Simulation summary

## Bi6Cu3S10I [Pnma]
HSE06+D3 results
a-axis lattice constant: 17.114 Å
unit-cell parameter b: 3.936 Å
cell length c: 26.843 Å
measured: a = 17.476, b = 4.008, c = 27.391 Å (296 K, diffraction, on the paper's own axes)

## alpha-tin(II) selenide [Pnma, #62]
AM05 results
formation enthalpy: -0.43 eV per atom
measured: formation enthalpy -21.7 kcal/mol (298 K, hot-zone calorimetry)